Simulation summary

According to LDA, ordered InP<sub>0.5</sub>As<sub>0.5</sub>(11-20) surface (No. 160) (6.3 Å film) has a calculated direct gap E<sub>g</sub>,dir of 0.776 eV.
As measured, RbF (Fm-3m) has a band gap of 10.3 eV (rock salt, mostly low-temperature values). According to HSE06@PBE, the rubidium fluoride RbF (No. 225) has a calculated direct gap E<sub>g</sub>,dir of 8.375 eV.
According to HSE06, a two-dimensional crystal of FeOCl-type TiNBr (2 layers) has a calculated direct gap E<sub>g</sub>,dir of 1.611 eV.
At the r2SCAN+D3(BJ) level, ordered SrZr<sub>0.5</sub>Ti<sub>0.5</sub>O<sub>3</sub>(100) surface (No. 87) (5.6 Å film) shows a calculated direct gap E<sub>g</sub>,dir of 4.082 eV.
At the HSE06@PBE level, the (010) surface of scotlandite (PbSO<sub>3</sub>) (10.8 Å film) shows a calculated direct gap E<sub>g</sub>,dir of 4.165 eV.
When BN (hexagonal (layered), P63/mmc) is measured, the smallest direct gap is 6.42 eV (film, 300 K, photocurrent excitation spectroscopy). According to HSE06, a two-dimensional crystal of r-BN (No. 160) (2 layers) has a calculated direct gap E<sub>g</sub>,dir of 5.927 eV.
At the SCAN level, ordered Ge<sub>0.25</sub>Si<sub>0.75</sub>(100) surface (No. 31) (5.9 Å film, hydrogen-capped) shows a calculated direct gap E<sub>g</sub>,dir of 2.742 eV.
At the non-SCC DFTB+LJ (tight binding) level, a two-dimensional crystal of rhombohedral MoS<sub>2</sub> (3 layers) shows a calculated direct gap E<sub>g</sub>,dir of 2.197 eV.
At the HSE06@PBE level, the (100) surface of LiBiSeTe (Pmn21) (8.9 Å film) shows a calculated direct gap E<sub>g</sub>,dir of 1.357 eV.
According to PBEsol, ordered Sn<sub>0.5</sub>Si<sub>0.5</sub>O<sub>2</sub>(100) surface (No. 82) (5.3 Å film) has a calculated direct gap E<sub>g</sub>,dir of 2.658 eV.
According to r2SCAN+rVV10, the (010) surface of indium gallium antimonide In<sub>2</sub>GaSb<sub>3</sub> (No. 44) (6.8 Å film) has a calculated direct gap E<sub>g</sub>,dir of 0.603 eV.
At the HSEsol level, the (10-10) surface of tin carbide SnC (No. 186) (6.2 Å film, hydrogen-capped) shows a calculated direct gap E<sub>g</sub>,dir of 3.097 eV.
In the lab, MgTe (P63mc) shows a band gap of 3.49 eV (β, wurtzite, direct). According to PBE0@PBE, wurtzite MgTe has a calculated direct gap E<sub>g</sub>,dir of 3.931 eV.
When bulk CsYHgSe3 (orthorhombic, Cmcm) is measured, the band gap is 2.54 eV (single crystal, (001) face, measured on (001) crystal face). According to HSE06@PBE, the (110) surface of CsYHgSe3 (Cmcm) (4.1 Å film) has a calculated direct gap E<sub>g</sub>,dir of 2.931 eV.
At the HSE06@PBE level, the (110) surface of LaSO (Cmce) (5.4 Å film) shows a calculated direct gap E<sub>g</sub>,dir of 3.253 eV.
According to PBE, the (010) surface of scandium aluminum gallium nitride ScAlGaN<sub>3</sub> (No. 15) (13.9 Å film) has a calculated direct gap E<sub>g</sub>,dir of 1.749 eV.
As measured, MgGeN2 (Pna21) has a band gap of 4.28 eV (film, optical transmittance). At the HSE06 level, the (11-20) surface of MgGeN2 (P3m1) (6.4 Å film) shows a calculated direct gap E<sub>g</sub>,dir of 2.243 eV.
Experimentally, PbI2 (R-3m) has a band gap of 2.8 eV (film, 2 layers, scanning tunnelling spectroscopy). At the rev-vdW-DF2 level, a sheet of 10H-PbI2 (P3m1) (1 layer) shows a calculated direct gap E<sub>g</sub>,dir of 2.876 eV.
According to PBE0, ordered Ga<sub>0.6</sub>Al<sub>0.4</sub>As<sub>0.8</sub>Sb<sub>0.2</sub>(010) surface (No. 44) (8.3 Å film) has a calculated direct gap E<sub>g</sub>,dir of 2.285 eV.
According to HSE06@PBE, ordered CdS<sub>0.5</sub>Se<sub>0.5</sub>(10-10) surface (No. 186) (3.7 Å film) has a calculated direct gap E<sub>g</sub>,dir of 2.501 eV.
At the HSE06@PBE level, Bi2Sb2S3Te2Se (Cm) shows a calculated direct gap E<sub>g</sub>,dir of 0.868 eV.
According to r2SCAN, the (100) surface of RbCuTe (P4/nmm) (11.8 Å film) has a calculated direct gap E<sub>g</sub>,dir of 0.979 eV.
Experiment gives bulk CuAlS2 (I-42d) a band gap of 3.45 eV. At the HSE06 level, chalcopyrite CuAlS<sub>2</sub>(110) surface (No. 122) (9.4 Å film) shows a calculated direct gap E<sub>g</sub>,dir of 2.865 eV.
At the HSE06@PBE level, Pb<sub>6</sub>SeTe<sub>5</sub>(10-10) surface (No. 164) (3.9 Å film) shows a calculated direct gap E<sub>g</sub>,dir of 0.908 eV.
According to PBE, ordered Hf<sub>0.5</sub>Ti<sub>0.5</sub>O<sub>2</sub>(100) surface (No. 113) (4.7 Å film) has a calculated direct gap E<sub>g</sub>,dir of 3.783 eV.
According to PBEsol, the (11-20) surface of Cd2PI (P3m1) (6.5 Å film) has a calculated direct gap E<sub>g</sub>,dir of 1.556 eV.
At the r2SCAN level, the (010) surface of indium aluminum phosphide In<sub>2</sub>AlP<sub>3</sub> (No. 9) (7.0 Å film) shows a calculated direct gap E<sub>g</sub>,dir of 1.882 eV.
At the r2SCAN level, a two-dimensional crystal of SiH (No. 164) (1 layer) shows a calculated direct gap E<sub>g</sub>,dir of 2.716 eV.
According to PBE0@PBE, a two-dimensional crystal of Ge<sub>2</sub>CO<sub>2</sub> (No. 119) (2 layers) has a calculated direct gap E<sub>g</sub>,dir of 3.730 eV.
At the PBEsol level, Y<sub>2</sub>CSe(11-20) surface (No. 166) (3.7 Å film) shows a calculated direct gap E<sub>g</sub>,dir of 1.136 eV.
When bulk HfSe2 (1T, P-3m1) is measured, the smallest direct gap is 2.02 eV (reflectivity). At the PBE+D3(BJ) level, a two-dimensional crystal of 1T-HfSe<sub>2</sub> (4 layers) shows a calculated direct gap E<sub>g</sub>,dir of 1.385 eV.
According to RPBE, the (001) surface of cadmium antimonide CdSb<sub>4</sub> (No. 14) (13.6 Å film) (remark: doubtful: the gap is so narrow that the bands may be crossed or inverted) has a calculated direct gap E<sub>g</sub>,dir of 0.075 eV.